Crystal	Symmetry	System	measured	Theory	Remark	Result
ZnSnPAs	Pmm2, #25	+0.5% uniaxial strain along [010]	-	rev-vdW-DF2	-	atomic volume 25.0 Å³ per atom
ZnTe	F-43m	-1% biaxial strain in the (110) plane	unstrained ZnTe (F-43m): volume 28.22 Å³/atom (diffraction)	bond-order (force field)	-	atomic volume 27.1 Å³ per atom
ScInSn	F-43m, #216	on the lattice of ScAuSn	-	r²SCAN	-	electronic DOS in a window of about ±0.2 eV centered on the Fermi energy 0.780 states/eV per atom; ⟨vF⟩ 4.327 10⁵ m/s; stiffness matrix element C11 104.7 GPa; stiffness matrix element C12 103.9 GPa; stiffness matrix element C44 -26.52 GPa
2H-AgCoO2	-	+2.25% biaxial strain in the (0001) plane	-	r²SCAN	-	atomic volume 11.2 Å³ per atom
Ta3CN2	Amm2, #38	-	-	GGA-PBE	-	electronic DOS in a window of about ±0.4 eV centered on the Fermi energy 0.226 states/eV per atom
Ge2N2O	Cmc2_1, #36	-	-	GLLB-SC	-	calculated band-gap energy 4.79 eV
MoCoAl4	R-3m, #166	-	-	GGA-PBE	-	atomic volume 16.5 Å³ per atom
Mn6AgZnN2	P4/mmm	-	-	SCAN	doubtful: it includes the strain energy of another functional's geometry	E_f -0.13 eV per atom
ordered Hf0.5Ti0.5O2	P2_1, #4	+1% uniaxial strain along [001]	-	GGA-PBEsol	-	atomic volume 10.5 Å³ per atom
HfSn3S8	P4/mmm, #123	at 5 GPa	-	GGA-PBEsol	-	electronic DOS in a window of about ±0.4 eV centered on the Fermi energy 0.605 states/eV per atom
C11b Hf2Cu	-	-1.6% biaxial strain in the (001) plane	-	r²SCAN	doubtful: differences from other cells or methods may come from unequal k-meshes, smearings or other settings	lowest zone-center optical phonon frequency (negative if imaginary) 126.4 cm-1
In5GaP6	Pm, #6	-	-	GGA-PBE	-	average electron effective mass 0.07 m_e
Ga3As2Bi	I-4m2, #119	on the lattice of Ga3P2Bi	-	GGA-PBE	-	avg. NN distance rNN 2.489 angstrom; mean As-site bond distance (CN = 4) 2.459 angstrom
KLaHf2O6	Amm2, #38	-	-	r²SCAN	-	harmonic mean of the directional hole effective masses 1.369 m_e
EuZn2GaGe	P4/nmm, #129	-	-	PBE+U	-	E_f -0.41 eV per atom
SnGeSi4N8	Pm, #6	-	-	GGA-PBE	-	shortest Ge–neighbor distance in the first coordination shell 1.853 angstrom; maximum distance from Ge to its first-shell neighbors 1.860 angstrom
beta-MnB	-	-	volume 8.59 Å³/atom (300 K, diffraction)	GGA-PBE	-	atomic volume 8.3 Å³ per atom
Al2AsSb	P3m1	-	-	r²SCAN	-	harmonic mean of the directional hole effective masses 0.266 m_e
CdZn3S2Te2	P-4m2, #115	-	-	GGA-PBE	-	calculated minimum direct band gap 0.765 eV
TlBiS2	P-6m2, #187	-	TlBiS2 (R-3m): band gap 0.4 eV	HSE	-	calculated band-gap energy 0.00 eV
ordered Mg0.4Zn0.6O	I-4m2, #119	-	-	GGA-PBEsol	-	average electron effective mass 0.23 m_e
Be3ZnS3Se	R3m, #160	-	-	r²SCAN	-	calculated band-gap energy 2.02 eV
Ti4CN3	C2/m, #12	-	-	DFT-LDA	-	electronic DOS in a window of about ±0.2 eV centered on the Fermi energy 0.376 states/eV per atom
CoAl3	P4/mmm, #123	+2.4% uniaxial strain along [100], other dimensions held	-	EAM (force field)	without LO-TO splitting	highest optical phonon frequency at Γ 288 cm-1